Simulation summary

MAX-phase Mo₂GaC, +0.75% uniaxial strain parallel to [112̄0]; TM; DOS within ~0.2 eV of E_F 0.570 states/eV per atom; E(ε) − E(0) 0.590 meV per atom; uniaxial stress (+ tensile, − compressive) 1.712 GPa
monoclinic Sr₅Te₄Se [C2/m]; PBEsol; harmonic mean of the directional hole effective masses 0.341 mₑ
Pt3AgCu4 [Pmm2], -1% uniaxial strain along [010]; EAM (force field); atomic volume 13.2 A^3/atom
CaMg5Se6 [C2/m], +1.6% biaxial strain in the (100) plane, other dimensions held; HSEsol; calculated smallest valence-to-conduction band gap at the same k-point 3.040 eV
tetragonal CeRu₂As₂ [I4/mmm], (001)-plane biaxial strain: +1%; PBEsol+SOC; net magnetic moment μ 0.09 Bohr magnetons per atom; vs measured: unstrained CeRu2As2 (I4/mmm): saturation moment per atom = 0.234 μB (powder, in a saturating field, along c, 2 K, high-field magnetisation along the easy axis)
C14H8S6 [P21/c], at 3 GPa; rVV10 (remark: without LO-TO splitting); highest optical phonon frequency at Γ 3228 1/cm
triclinic C₁₈H₁₂P₄ [P1̄], pressurized to 3 GPa; rVV10 (remark: doubtful: the cell isn't fully relaxed); calculated smallest valence-to-conduction band gap at the same k-point 0.207 eV
triclinic HgGaBr₄ [P1̄]; r²SCAN+rVV10; harmonic mean of the directional hole effective masses 1.167 mₑ
rhombohedral RhNi₃Cu₃Al [R3m]; r2SCAN; calculated energy gap 0.00 eV
cubic Pd [Im3̄m]; PBEsol+DMFT; largest persistent d-electron local moment in the paramagnet 0.093 μB; largest instantaneous d-electron local moment 0.727 μB; QP mass enhancement 1.216
rhombohedral V₃Te₄ [R3̄]; PET-OMat-S (machine-learned potential); formation energy -0.32 eV atom⁻¹
monoclinic Cu₄Sn₂Te₅S [Cm]; r2SCAN; Sn-site bond length averaged over the 9 nearest neighbours 3.095 Å
Ta5Mn3 [P4/mmm]; r2SCAN; lattice parameter along the a axis 3.081 Å; cell parameter along the c axis 12.80 Å; mass density 14.61 g cm⁻³; nearest-neighbor distance averaged over all atoms 2.650 Å; shortest center-to-vertex distance in the Ta coordination polyhedron 2.648 Å; longest Ta bond length in the first coordination shell 3.375 Å
tetragonal LaNiRhSn₂ [P4/nmm]; PET-OMat-S (machine-learned potential); minimum optical phonon frequency ω_min at the Γ point (imaginary modes negative) 51.16 1/cm
tetragonal SrAg₂S₂ [I4₁/amd]; r2SCAN; calculated energy gap 2.47 eV
AuSi4Sb2 [C2/m], -1% biaxial strain in the (001) plane; PBEsol; atomic volume 20.9 A^3/atom
trigonal Li₇Ag₂ [P3̄1m]; LDA (remark: without LO-TO splitting); highest optical phonon frequency at Γ 422 1/cm
Pb3Ge3S2Se4 [P-3m1]; HSE06; formation energy -0.34 eV atom⁻¹
LaLuBi2 [P4/mmm]; SCAN; DOS within ~0.2 eV of E_F 0.121 states/eV per atom
tetragonal Ti₄MnCu [P4/mmm]; HSE06; DOS within ~0.2 eV of E_F 0.547 states/eV per atom
hexagonal HfN [P6₃/mmc], initially NiAs-type; PBEsol; atomic volume 11.8 A^3/atom; vs measured: HfN (Fm-3m): volume = 11.53 Å³/atom (diffraction)
1T-TaS2 [P-3m1], +2% uniaxial strain along [11-20]; r²SCAN+D3(BJ); mean ε_trans -0.403 %
orthorhombic HfV₅ [Cmmm]; r2SCAN; atomic volume 14.7 A^3/atom
Co3CuO [Pm-3m]; BEEF-vdW; bulk modulus B 168 GPa